crystal & space group & case & functional & remark & result & experiment \\
\hline
tetragonal AsBa₂Cu₂F₂Sb & P4mm, No. 99 & - & DFT (r2SCAN) & - & average DOS within approximately ±0.2 eV of the Fermi level 0.345 states/eV per atom & - \\
1T-PtS2 & P-3m1 & - & GFN1-xTB (tight binding) & doubtful: it relaxed to a cell whose proportions differ from the given one's by over 8% & mean atomic volume 16.1 Å³/atom & volume 18.26 Å³/atom (diffraction) \\
orthorhombic HfLuNO₂ & Imma, No. 74 & - & MACE-MPA-0 (machine-learned potential) & - & wavenumber of the lowest-lying optical phonon at the Brillouin zone centre (negative if imaginary) -186.2 cm⁻¹ & - \\
La3Ni2O7 & I4/mmm & - & DFT (r2SCAN) & - & cell length a 3.840 Å; lattice constant c 20.27 Å; mass density 7.180 g cm⁻³; average nearest-neighbor distance ⟨dNN⟩ 2.106 Å & - \\
GeIrF6 & P-3 & - & DFT (PBEsol) & - & maximum atom-resolved spin moment 0.239 Bohr magnetons & - \\
TaPd7 & Fm-3m & - & MS-B86bl & - & E_f -0.28 eV per atom & - \\
PtPdCo3 & Imm2 & - & DFT (r2SCAN) & - & net spin moment 1.28 Bohr magnetons per atom & - \\
ordered GeS₁.₅Te₀.₅ & - & two-dimensional structure & hybrid DFT (HSE06) & - & calculated bandgap energy 0.00 eV & - \\
monoclinic Al₅NiTiW & P2, No. 3 & ε_[010] = +1.5%, uniaxial & DFT (r2SCAN) & - & reflectance R at λ = 589 nm 47.82 %; real refractive index (589 nm) 3.513; k at 589 nm 2.562; real refractive index (193 nm) 1.729; k at 193 nm 2.885 & - \\
HfCrPt6 & P4/mmm & - & DFT-LDA & - & net spin moment 0.36 Bohr magnetons per atom & - \\
monoclinic Al₃As₇In₂Sc₂ & Cm, No. 8 & - & DFT (PBEsol) & - & mean atomic volume 20.1 Å³/atom & - \\
cubic Au₆InSr₂ & Fm3̄m, No. 225 & at a pressure of 1.5 GPa & DFT (PBEsol) & - & average DOS within approximately ±0.2 eV of the Fermi level 0.252 states/eV per atom & - \\
tetragonal BCr₂ & I4/mcm, No. 140 & - & vdW-DF3-opt2 & - & average DOS within approximately ±0.2 eV of the Fermi level 0.866 states/eV per atom & - \\
monoclinic AsCdP & C2, No. 5 & lattice parameters set to CdSbP values & DFT (PBEsol) & - & calculated bandgap energy 0.24 eV & - \\
trigonal ordered AgCl₀.₅I₀.₅ & P3m1, No. 156 & - & DFT (PBEsol) & - & wavenumber of the lowest-lying optical phonon at the Brillouin zone centre (negative if imaginary) 17.15 cm⁻¹ & - \\
orthorhombic Hf₂O₈TiV & C222, No. 21 & - & MACE-MPA-0 (machine-learned potential) & - & wavenumber of the lowest-lying optical phonon at the Brillouin zone centre (negative if imaginary) -163.5 cm⁻¹ & - \\
CaPtP6 & C2/m & - & DFT (PBEsol) & - & E_f -0.44 eV per atom & - \\
AgGaTe2 & P-4m2 & - & vdW-DF-cx & - & K0 58 GPa & AgGaTe2 (chalcopyrite, I-42d): bulk modulus 35.7 GPa \\
Cs2CoF6 & Fm-3m & - & CHGNet 0.3.0 (machine-learned potential) & - & mean atomic volume 21.6 Å³/atom & volume 19.68 Å³/atom (diffraction) \\
TaWSSe3 & P-3m1 & at 4 GPa & SCAN+rVV10 & - & calculated bandgap energy 0.00 eV & - \\
hexagonal Co₆MoTi & P6̄m2, No. 187 & at a pressure of 8 GPa & DFT (PBEsol) & - & mean atomic volume 10.7 Å³/atom & - \\
monoclinic C₁₆H₁₂S₂ & P2₁, No. 4 & - & HSE06+D3 & - & mean atomic volume 10.6 Å³/atom & volume 10.77 Å³/atom (300 K, diffraction) \\
cubic CaNaNbO₆Pb & F4̄3m, No. 216 & - & DFT (r2SCAN) & - & mean atomic volume 13.5 Å³/atom & - \\
orthorhombic ordered Mg₀.₂₅Cd₀.₇₅O & Pmmm, No. 47 & -1.5% isotropic strain within the (001) plane & HSE12s & - & calculated min. direct gap 1.781 eV & - \\
triclinic CrFe₂S₄ & P1̄, No. 2 & - & PBEsol+DMFT & - & largest local d moment surviving at long times in the paramagnet 1.414 Bohr magnetons; max. d-shell μ_inst 2.339 Bohr magnetons; effective mass enhancement 2.325 & - \\
tetragonal Cs₃Cu₂I & P4/mmm, No. 123 & - & MACE-MPA-0+D3(BJ) (machine-learned potential) & - & E_f -0.21 eV per atom & - \\
rhombohedral Bi₃Ga₄P & R3m, No. 160 & lattice parameters set to Ga₄AsBi₃ values & optB88-vdW & - & calculated bandgap energy 0.00 eV & - \\
rhombohedral Al₅B₂N₅P₂ & R3m, No. 160 & - & vdW-DF-cx & - & average DOS within approximately ±0.4 eV of the Fermi level 0.252 states/eV per atom & - \\
hexagonal B₂In & P6/mmm, No. 191 & - & SCAN & - & E_f 0.53 eV per atom & - \\
hexagonal BMg₂N₃Zn & P6₃/mmc, No. 194 & -2.25% isotropic strain within the (0001) plane & DD-PBE0 & - & calculated min. direct gap 2.529 eV & - \\
cubic AlCo₂W & Fm3̄m, No. 225 & lattice parameters set to TaCo₂Al values & DFT (r2SCAN) & - & average DOS within approximately ±0.2 eV of the Fermi level 0.480 states/eV per atom; average vF 3.587 10⁵ m/s; spin polarization near EF 87.11 %; maximum atom-resolved spin moment 1.444 Bohr magnetons & - \\
tetragonal perovskite BaO₃Ti & - & - & hybrid DFT (HSE06) & - & mean atomic volume 12.9 Å³/atom & volume 12.86 Å³/atom (diffraction) \\